Calculated properties

Ge₅C₃ (I-42m); PBEsol on HSE06 bands + spin-orbit coupling (remark: doubtful: the k-mesh, or the interpolation on it, may be too coarse); Tr(μh)/3 at T = 300 K: 576.2 cm² V⁻¹ s⁻¹; 300 K ab-plane hole mobility μh: 611.2 cm² V⁻¹ s⁻¹; hole mobility parallel to c at T = 300 K: 506.2 cm² V⁻¹ s⁻¹
HfTi2Ru3Al6 (Imm2); PBEsol+DMFT; largest lasting magnetic moment of any d shell in the paramagnetic regime: 0.012 μ_B; largest instantaneous d-shell moment m_inst: 1.611 μ_B
SrMg₃SnN₄ (Cm); rMS-RPBEl (remark: doubtful); hole conductivity effective mass (directional harmonic mean): 1.172 m_e
PdNi₂Ga (P4/mmm); AM05; total magnetic moment per atom: 0.17 μB per atom
SnSi7 (R3m), -3% biaxial strain in the (0001) plane; MS0; elastic strain energy: 27.99 meV atom⁻¹; average in-plane stress (tensile positive): -6.804 GPa
AgCuCdSnSeS3 (P1); r²SCAN; atomic volume: 23.6 Å^3/atom
K2AgPO4 (I-42m); PET-MAD-S 1.6 (machine-learned potential) (remark: doubtful: the cell is unstable against strain in DFT); single-crystal elastic constant C11: 67.36 GPa; single-crystal elastic constant C12: 48.48 GPa; single-crystal elastic constant C13: 41.18 GPa; single-crystal elastic constant C33: 110.2 GPa; single-crystal elastic constant C44: -16.76 GPa
Sc₂BiAsO₆ (R3m); r²SCAN; formation enthalpy: -2.53 eV per atom
SnGe (P-3m1); GFN1-xTB (tight binding) (remark: without LO-TO splitting); highest-frequency Γ mode without LO–TO splitting: 229 cm^-1
Mo₂WSe₆ (Cm), 1 GPa; GLLB-SC; calculated Eg^dir: 1.607 eV
TaRuNiCu (Pmmm); PBEsol; compression modulus: 246 GPa
InGaTe₂S (Cm); PET-OMAD-S+D3(BJ) (machine-learned potential); atomic volume: 26.5 Å^3/atom
CoSnSi (F-43m); MACE-MPA-0 (machine-learned potential); G_VRH: 38.95 GPa; isotropic Young's modulus in the Voigt–Reuss–Hill (VRH) scheme: 106.7 GPa; single-crystal elastic constant C11: 197.7 GPa; single-crystal elastic constant C12: 105.2 GPa; single-crystal elastic constant C44: 34.71 GPa; isotropic Poisson ratio (VRH): 0.369
KNi₂Se₂ (I4/mmm), 8 GPa; LDA; atomic volume: 16.4 Å^3/atom [experiment: KNi2Se2 (I4/mmm) at ambient pressure: volume 20.49 Å³/atom (diffraction)]
w-boron nitride (P6₃mc), under uniaxial strain of +2.4% in the [11-20] direction, other dimensions fixed; HSE06; calculated Eg^dir: 9.616 eV [experiment: BN (hexagonal (h-BN), P63/mmc): smallest direct gap 6.45 eV (film, doped, 300 K, photocurrent excitation spectroscopy)]
Sr₂HfS₄ (Pbam), uniaxial strain ∥ [010]: +1%; GW (G₀W₀@HSE06); calculated Eg^dir: 2.976 eV
Sc3SeO2 (Immm); r²SCAN (remark: without LO-TO splitting); highest-frequency Γ mode without LO–TO splitting: 398 cm^-1
AuO (I41/a); HSE06; calculated band gap Eg: 1.21 eV
L21 ScCu₂In, biaxially strained by +2% in the (001) plane, cell otherwise fixed; PBEsol; lowest zone-centre optic mode frequency (negative when imaginary): 104.8 cm^-1
GeTaSi₂C₃Sn (Cm); r2SCAN-L (remark: doubtful: it includes the strain energy of another functional's geometry); formation enthalpy: 0.35 eV per atom
Na₂YBiO₄ (P2/m); HSE12; calculated band gap Eg: 3.42 eV
two-layer pseudowollastonite (calcium metasilicate) (C2/c); r2SCAN+D4; calculated Eg^dir: 5.494 eV
RbK₃N₄F₂ (Cm); PET-MAD-S 1.6 (machine-learned potential); formation enthalpy: -1.29 eV per atom
Cu₂ZnCl₄ (P-42m); HSE06; atomic volume: 22.6 Å^3/atom